DFT results

DFT-PBEsol predicts that trigonal GeSi2 (P-3m1, trigonal) (uniaxial strain ε = +2.4% along [1-100]) (remark: without LO-TO splitting) has a top zone-centre optical mode of 486 cm-1.
SevenNet-0 (machine-learned potential) gives La2TiScO6 (P4/mmm) a bulk modulus K of 155 GPa.
DFT-PBEsol predicts that Cs2Ge2Cl3Br3 (P-4m2) has a m_h* (harmonic average over directions) of 0.045 m_e.
PBE+D3(BJ) predicts that WMoS2Se2 (Cm) (+1.6% uniaxial strain along [010]) has a lowest zone-center optical phonon frequency (negative if imaginary) of 114.8 cm-1, an ε_∞ (isotropic average) of 13.28 and an isotropically averaged refractive index n(λ → ∞) of 3.644.
vdW-DF-C09 gives PdS2 (Pbca) (-1.6% biaxial strain in the (001) plane) a theoretical band gap E_g of 0.00 eV. In experiments on unstrained PdS2 (Pbca), the band gap is 0.7 eV.
PET-OMAD-S (machine-learned potential) predicts that cubic BiTlLi2Cl6 (Fm-3m, cubic) (remark: without LO-TO splitting) has a top zone-centre optical mode of 273 cm-1.
DFT-r2SCAN predicts that monoclinic Nb3AsP2 (C2, monoclinic) (+1.6% equibiaxial strain in (100)) (remark: doubtful: the k-mesh, or the interpolation on it, may be too coarse) has a d_min(As–first shell) of 2.588 angstrom.
MACE-MPA-0 (machine-learned potential) gives monoclinic GeTi3O8 (C2/m, monoclinic) a bulk modulus K of 198 GPa.